First-principles data

Compound & Space group & System & Functional & Result & measured \\
\hline
monoclinic ordered Sb$_{2}$Se$_{2.5}$S$_{0.5}$ & P2$_{1}$/c & - & r2SCAN+rVV10 & mean atomic volume 27.5 A^3/atom & - \\
monoclinic BiCa$_{2}$SrN$_{3}$ & P2$_{1}$/m & - & DFT-r2SCAN & theoretical bandgap energy 0.00 eV & - \\
tetragonal Ru$_{2}$MgTe$_{5}$ & I4/mcm & - & r2SCAN+rVV10 & ρ 7.32 g/cm^3; E$_{hull}$ (compound itself excluded from the hull) 343 meV/atom; cohesive energy 3.69 eV atom⁻¹; total density of states (TDOS) at E$_{F}$ 0.32 per eV per atom & - \\
Sr2YbTaO6 & P21/c & - & DFT-r2SCAN & ρ 7.51 g/cm^3; E$_{hull}$ (compound itself excluded from the hull) -52 meV/atom; cohesive energy 6.44 eV atom⁻¹ & - \\
Ag2MgGeS4 & Pc & - & DFT-r2SCAN & net spin moment 0.00 Bohr magnetons per atom & - \\
monoclinic BiTlCd$_{4}$As$_{4}$ & P2/m & - & HSE06 with spin-orbit coupling & energy gap E$_{g}$ from HSE06 with spin-orbit interaction 0.00 eV; signed inversion gap at the HSE06 level (positive if normal, negative if inverted) -0.59 eV & - \\
LiIn4GeBi3 & P-43m & - & r2SCAN+rVV10 & compression modulus 42 GPa & - \\
orthorhombic ZnLa$_{2}$S$_{4}$ & Pnma & - & r2SCAN+rVV10 & mean atomic volume 24.3 A^3/atom & - \\
orthorhombic WNa$_{4}$Se$_{4}$S & P2$_{1}$2$_{1}$2$_{1}$ & - & DFT-r2SCAN & heat of formation -0.96 eV atom⁻¹ & - \\
orthorhombic AuKO$_{2}$ & Cmce & - & DFT-r2SCAN & mean atomic volume 16.5 A^3/atom & AuKO2 (Pmmm): volume 15.75 Å³/atom (diffraction) \\
orthorhombic Ga$_{6}$PdRu$_{5}$(123) surface & Immm & - & DFT-r2SCAN & workfunction 4.74 eV & - \\
VO2 & P21/c & bands: r2scan, kelvin: 600 & r2SCAN+DMFT on the frontier bands at 600 K, paramagnetic & E$_{g}$ (paramagnetic, frontier-band DMFT) 1.6 eV; persistent local magnetic moment (frontier-band DMFT) 1 μ_B & VO2 (P21/c): band gap 0.6 eV (298 K) \\
Rb6As2TeSe3S4 & P-1 & (010) surface & DFT-r2SCAN & surface energy σ 0.19 J/m² & - \\
monoclinic Be$_{7}$MgS$_{8}$ & C2 & - & DFT-r2SCAN & net spin moment 0.00 Bohr magnetons per atom & - \\
monoclinic FeBSe$_{3}$ & C2/m & - & r2SCAN+rVV10 & heat of formation -0.16 eV atom⁻¹ & - \\
CsPb2BSe4 & R3 & - & DFT-HSE06 & theoretical smallest direct gap 1.46 eV; bandgap calculated with spin–orbit coupling (SOC) 0.96 eV & - \\
LaHfFe2 & Pmmn & - & DFT-r2SCAN & site magnetic moment (max.) 2.40 μ_B; saturation magnetization 0.00 T; magnitude of the spin polarisation P at the Fermi energy 0.00 %; magnetic energy difference ΔE = E$_{other}$ − E$_{FM}$ (lowest-energy other order) -28 meV per magnetic atom & - \\
monoclinic InNi$_{2}$Sb$_{3}$ & Pm & - & r2SCAN+rVV10 & net spin moment 0.00 Bohr magnetons per atom & - \\
monoclinic Ga$_{2}$S$_{5}$ & P2$_{1}$ & no spin & r2SCAN+rVV10 & ρ 3.02 g/cm^3; cohesive energy 3.59 eV atom⁻¹ & - \\
orthorhombic NpTl$_{2}$O$_{6}$ & Pbcn & - & DFT-r2SCAN & shear modulus μ 23 GPa; modulus of elasticity 60 GPa & - \\
zinc-blende MnO(100) surface & - & - & r2SCAN+U & IP 4.50 eV & - \\
trigonal GeSbTe & P$\bar{3}$m1 & - & vdW-DF3-opt2 & heat of formation -0.04 eV atom⁻¹ & - \\
ZnHfN & P3 & - & DFT-r2SCAN & ρ 10.91 g/cm^3; E$_{hull}$ (compound itself excluded from the hull) 82 meV/atom; cohesive energy 5.40 eV atom⁻¹; total density of states (TDOS) at E$_{F}$ 0.16 per eV per atom & - \\
triclinic MoCu$_{2}$Te$_{5}$ & P$\bar{1}$ & - & r2SCAN+rVV10 & ρ 6.66 g/cm^3; E$_{hull}$ (compound itself excluded from the hull) 48 meV/atom; cohesive energy 3.45 eV atom⁻¹; total density of states (TDOS) at E$_{F}$ 0.25 per eV per atom & - \\